DFT results

orthorhombic perovskite calcium zirconate was studied in HSE06, where its atomic volume equals 12.8 Å³ per atom. Measurements on it find a volume of 12.87 Å³/atom (diffraction).
Within r2SCAN, fcc Ir (Fm-3m) is found to have an atomic volume of 14.2 Å³ per atom. Experimentally, it has a volume of 14.15 Å³/atom (diffraction).
Within r2SCAN, MnNiP (No. 62) is found to have an atomic volume of 11.9 Å³ per atom.
BaYZn2Ge2 (No. 164) was studied in r2SCAN, where its atomic volume equals 23.6 Å³ per atom.
Within r²SCAN+rVV10, Pd5Pt2 (No. 12) is found to have an atomic volume of 14.8 Å³ per atom.
Sr2FeO3 (No. 71) was studied in r2SCAN, where its atomic volume equals 14.9 Å³ per atom.
Within r2SCAN, L21 Co2NbAl is found to have an atomic volume of 13.1 Å³ per atom.
FeCoAs (P-62m) was studied in r2SCAN, where its atomic volume equals 12.4 Å³ per atom.